Simulation summary

Calculations on UBaO4 (Pbcm, orthorhombic) with DFT (r2SCAN) yield an ε∞ of 4.39, a lowest optical phonon frequency at Γ of 56 1/cm and a maximum zone-center phonon frequency with LO-TO splitting of 812 1/cm.
Calculations on Ba3BO3As (P6_3/mmc, hexagonal) with r2SCAN+rVV10 yield a cell volume per atom of 23 Å³ per atom. Measurements on it find a volume of 22.50 Å³/atom (diffraction).
Calculations on AlTc2Ti3 (P4/mmm, tetragonal) with DFT (r2SCAN) yield a magnetization M of 0.0 μB/atom.
Calculations on BiCdSe2Br (Pnma) with r2SCAN+rVV10 yield a B0 of 41 GPa.